With DFT (r2SCAN), we obtain for monoclinic Bi$_2$In$_8$Ag (C2/m) a V/N of 27.6 Å³/atom.
With r2SCAN+rVV10, we obtain for Rb3Ta2NCl10 (I4/mmm) an energy offset between the first and second valence bands of 0.00 eV.
Calculations on C9H17CoN6 (P-1) with r2SCAN+rVV10 yield a hydrogen 1s occupation number per atom of 0.7 and a centroid of the occupied H 1s PDOS (E$_{VBM}$ = 0) of -5.17 eV.
Calculations on tetragonal Ni$_9$V$_2$As (P4/mmm) with DFT (r2SCAN) yield a mean local plus induced spin moment per V atom of 0.91 μB.
With DFT (r2SCAN), we obtain for monoclinic Li$_2$SH$_2$Se (Pm) an average Bader volume per Li atom of 3.9 Å³, an average Bader volume per H atom of 7.7 Å³, an average Bader volume per Se atom of 41.6 Å³ and an average Bader volume per S atom of 37.5 Å³.
Calculations on La8CuAu2 (C2/m) with DFT (r2SCAN) yield a real permittivity ε′ at 633 nm of -13 and an imaginary permittivity ε″ at 633 nm of 23.
Calculations on SrCa3Zn (Cm) with DFT (r2SCAN) (remark: metallic, and in good metals electrons carry most of the heat) yield a B/G ratio of 1.88, a longitudinal sound velocity of 3.73 km s⁻¹, a S-wave velocity V$_S$ of 2.08 km s⁻¹, an average sound speed v$_{avg}$ of 2.32 km s⁻¹, a characteristic Debye temperature Θ of 205 K and a minimum phonon thermal conductivity of 0.39 W/(m·K).
With r2SCAN with spin–orbit coupling, we obtain for CsNa2SbBr6 (R3) a SOC-induced valence-band spin splitting of 78 meV and a conduction band spin-splitting energy of 130 meV.
Calculations on triclinic WCaON$_2$ (P1) with DFT (r2SCAN) yield an energy offset between the first and second valence bands of 0.42 eV.
Calculations on Pt2Au (P-3m1) with DFT (r2SCAN) yield a Fermi-level DOS including spin-orbit effects of 1.04 per eV per atom.
With r2SCAN shifted to the HSE06 gap, we obtain for monoclinic SnGe$_2$O$_6$ (C2/c) a refractive index in the long-wavelength limit of 1.76, an ion-clamped dielectric constant of 3.09, a n(589 nm) of 1.78, a static electronic birefringence of 0.022, a birefringence at 589 nm of 0.024 and an Abbe number of 41.
With DFT (r2SCAN), we obtain for orthorhombic Zn$_3$Cu$_2$Sr (Cmcm) an incompressibility of 71 GPa.
With r2SCAN+rVV10, we obtain for Rb3Sc3US8 (R-3m) an in-plane (ab) hole effective mass of 11 mₑ.
With DFT (r2SCAN), we obtain for monoclinic Zn$_6$Pt$_2$Rh (C2/m) a Fermi-level DOS including spin-orbit effects of 0.24 per eV per atom and a binding energy per atom relative to free atoms (SOC included) of 3.13 eV/atom.
Calculations on Li3PrPm2Se6 (C2/m) with hybrid DFT (HSE06) (remark: 4f levels left out) yield a calculated bandgap of 2.13 eV.
With DFT (r2SCAN), we obtain for orthorhombic Zn$_2$Au$_2$YLa$_2$Si$_4$ (Immm) a minimum Si–Si interatomic distance of 2.32 Å, a shortest Zn–Si distance of 2.41 Å, a shortest Au–Si distance of 2.56 Å, a shortest Y–Zn distance of 3.15 Å and a shortest La–Si distance of 3.22 Å.
With DFT (r2SCAN), we obtain for orthorhombic Ru$_5$NbTa$_6$ (Immm) a real permittivity ε′ at 633 nm of 7.3 and an imaginary permittivity ε″ at 633 nm of 30.
With r2SCAN+rVV10, we obtain for monoclinic CaAgCsCl$_4$ (P2$_1$/m) a V/N of 29.1 Å³/atom.
Calculations on Sc4Ni5Al (P4/mmm) with DFT (r2SCAN) yield a wavelength of the reflectance dip of 480 nm and a reflectance at the dip of 36 %.
With DFT (r2SCAN), we obtain for cubic ZnBiBa$_2$O$_6$ (Fm$\bar{3}$m) a barium 5d density of states at the Fermi energy per eV per barium atom of 0.023, a bismuth 6s density of states at the Fermi energy per eV per bismuth atom of 0.001, a bismuth 6p density of states at the Fermi energy per eV per bismuth atom of 0.014, a zinc 3d density of states at the Fermi energy per eV per zinc atom of 0.25 and an oxygen 2p density of states at the Fermi energy per eV per oxygen atom of 0.82.
With hybrid DFT (HSE06), we obtain for monoclinic Fe$_2$BaSe$_3$ (Pm) a calculated bandgap of 1.97 eV. In experiments on Fe2BaSe3 (Pnma), the band gap is 0.25 eV (single crystal, 300 K, optical conductivity onset from reflectivity).
With DFT (r2SCAN), we obtain for rhombohedral Y$_3$CeLi$_4$Se$_8$ (R$\bar{3}$m) a magnetic moment of 0.00 μB per atom.
Calculations on cubic Bi$_4$Cu$_3$Sc$_3$ (I$\bar{4}$3d) with DFT (r2SCAN) yield an n-type DOS effective mass of 0.71 mₑ, an effective density of states for electrons at T = 300 K of 1.5e+19 per cm³, a splitting between the lowest and second-lowest conduction bands of 0.00 eV, a hole effective mass m$_p$* of 1.1 mₑ, a DOS effective mass m*$_{DOS}$ (holes) of 5.5 mₑ and a valence band effective density of states N$_v$ at 300 K of 3.2e+20 per cm³.
With r2SCAN+rVV10, we obtain for tetragonal Bi$_2$La$_3$Ca (P$\bar{4}$m2) a mean atoms-in-molecules (AIM) charge on Ca of 1.12 e, a mean atoms-in-molecules (AIM) charge on La of 0.86 e and a mean atoms-in-molecules (AIM) charge on Bi of -1.86 e.
Calculations on hexagonal GaNb$_4$SiC$_2$ (P$\bar{6}$m2) with DFT (r2SCAN) yield a ΔH$_f$ of -0.60 eV/atom.
Calculations on NiIr (C2/m) with DFT (r2SCAN) yield a mean atoms-in-molecules (AIM) charge on Ni of 0.29 e and a mean atoms-in-molecules (AIM) charge on Ir of -0.29 e.
Calculations on orthorhombic AlCo$_5$ (Cmmm) with DFT (r2SCAN) yield a second-order elastic constant C$_{44}$ of 146 GPa, a second-order elastic constant C$_{55}$ of 132 GPa and a second-order elastic constant C$_{66}$ of 157 GPa.
With DFT (r2SCAN), we obtain for orthorhombic ZrBa$_5$N$_4$F$_2$ (Amm2) a second-order elastic constant C$_{11}$ of 93.0 GPa, a second-order elastic constant C$_{12}$ of 45.4 GPa, a second-order elastic constant C$_{13}$ of 37.5 GPa, a second-order elastic constant C$_{22}$ of 77.1 GPa, a second-order elastic constant C$_{23}$ of 40.1 GPa and a second-order elastic constant C$_{33}$ of 117 GPa.
Calculations on tetragonal Sn$_5$La$_8$Te (I$\bar{4}$) with DFT (r2SCAN) yield a lanthanum 5d density of states at the Fermi energy per eV per lanthanum atom of 1.00, a lanthanum 4f density of states at the Fermi energy per eV per lanthanum atom of 0.074, a tin 5s density of states at the Fermi energy per eV per tin atom of 0.008, a tin 5p density of states at the Fermi energy per eV per tin atom of 0.12, a tellurium 5s density of states at the Fermi energy per eV per tellurium atom of 0.008 and a tellurium 5p density of states at the Fermi energy per eV per tellurium atom of 0.049.
With DFT (r2SCAN), we obtain for the 193Ir Mössbauer resonance in orthorhombic IrNiFe$_2$ (Cmmm) a δ(Ir) relative to metallic Ir of 1.07 mm/s.
With r2SCAN shifted to the HSE06 gap, we obtain for monoclinic VAgF$_6$ (C2/m) a calculated absorption onset relative to the band gap of 0.02 eV, a lowest photon energy with direct absorption coefficient α$_{dir}$ ≥ 10 μm⁻¹ of 2.33 eV, a direct optical absorption coefficient α at λ = 589 nm of 0.00 per μm and a theoretical maximum power conversion efficiency of a 0.5 μm thick solar cell from direct absorption of 17.0 %.
Calculations on Ca2MgZn3Sn4 (P-4m2) with DFT (r2SCAN) yield a magnitude of e²qQ/h at the Mg site of 3.93 MHz and a highest pure quadrupole resonance frequency of magnesium of 1.18 MHz.